Calculated properties

## Fe₄Li₅Na₃O₁₂ (space group P1)
r2SCAN+U results
remark: the magnetic order is undecided
site magnetic moment (max.): 3.28 μ_B
magnetic polarization J: 0.00 T
E(lowest non-FM order) − E(FM): -17 meV per magnetic atom

## ScCu4Au (space group P63mc)
r2SCAN meta-GGA results
shear modulus G: 54 GPa
Young's modulus E: 144 GPa

## SmAgSb2 (space group P4/nmm)
r2SCAN meta-GGA results
formation energy per atom: -0.76 eV per atom

## V₂Na₅N₂F₁₀ (space group P1̄)
r2SCAN+U results
magnetic moment: 0.05 μB per atom

## GdZrH4 (space group P4/mmm)
r2SCAN meta-GGA results
V/N: 10.6 Å³/atom

## rock-salt CuI
vdW-DF-cx results
magnetic moment: 0.00 μB per atom

## CrMnLiF₆ (space group P4̄2₁m)
r2SCAN+U results
formation energy per atom: -3.04 eV per atom

## CaPd3Cu2As3 (space group Cmcm)
r2SCAN+rVV10 results
magnetic moment: 0.00 μB per atom

## 3R-WSe2 (space group R3m)
r2SCAN+D4 results
calculated density: 9.06 g/cc
signed distance to the hull of all other phases (positive above): -615 meV per atom
experiment: WSe2 (hexagonal, P63/mmc): density = 9 g/cm³

## LiSbO3 (space group R-3)
DFT (PBE) results
magnetic moment: 0.00 μB per atom

## CoPd2Cl6 (space group P-31m)
r2SCAN+U results
magnetic moment: 0.00 μB per atom

## Ni₂BaSi₄ (space group I4/mmm)
DFT (PBE) results
V/N: 19.6 Å³/atom

## CaRbAs (space group P4/nmm), start: HSE06
GW (G₀W₀@HSE06) results
calculated E_gap: 2.72 eV

## Na2Fe2MoO5 (space group C2/m)
r2SCAN+U results
calculated density: 5.16 g/cc
signed distance to the hull of all other phases (positive above): 84 meV per atom

## ZrI₂ (space group R3̄)
r2SCAN+D3 results
V/N: 34.3 Å³/atom
experiment: ZrI2 (P21/m): volume = 31.61 Å³/atom (diffraction)

## V2Mn4AlSi (space group P4/mmm)
r2SCAN meta-GGA results
site magnetic moment (max.): 3.30 μ_B
magnetic polarization J: 0.97 T
absolute spin polarisation at the Fermi level: 57 %